Computed values

PBE+D3(BJ) run on ordered MoS0.5Se0.5Te (space group P3m1) finished: lattice constant a = 3.342 Å, lattice constant c = 13.01 Å, density = 7.364 g/cm³, mean distance to the nearest neighbour = 2.582 Å, shortest distance from Se to its first shell of neighbours = 2.550 Å, longest distance from Se to its first shell of neighbours = 2.550 Å
PW91 run on BiTeCl (space group P6_3mc) finished: calculated smallest direct gap = 1.176 eV; vs measured: band gap = 0.7 eV (polar hexagonal layered, optical spectroscopy)
optB88-vdW run on ZrRu3C (space group Pm-3m), +3% shear strain between [001] and [110] finished: density of states within about 0.2 eV of the Fermi level = 0.328 states/eV per atom, energy relative to the unstrained cell = 5.128 meV/atom, shear stress = 3.967 GPa
MACE-MPA-0 (machine-learned potential) run on Mn2Fe3Pt4Ni3 (space group Amm2), -3% uniaxial strain along [001] finished: energy relative to the unstrained cell = 10.81 meV/atom, uniaxial stress, positive in tension = -9.220 GPa
MACE-MPA-0 (machine-learned potential) run on Ag2S (space group Cmcm), -1% biaxial strain in the (001) plane (remark: doubtful: it relaxed to a cell whose proportions differ from the given one's by over 8%; without LO-TO splitting) finished: top optical phonon = 318 cm-1
MACE-MPA-0 (machine-learned potential) run on ordered Sn0.5Si0.5O2 (space group Cmmm), +2.4% biaxial strain in the (010) plane, other dimensions held finished: lowest optical phonon at the zone centre (negative if imaginary) = 172.1 cm⁻¹
PET-OMAD-S (machine-learned potential) run on CaGaSiH (space group P3m1) (remark: without LO-TO splitting) finished: top optical phonon = 1137 cm-1
PBE run on HfZrCN (space group P3m1) finished: density of states within about 0.2 eV of the Fermi level = 0.318 states/eV per atom, mean Fermi velocity = 5.072 10⁵ m/s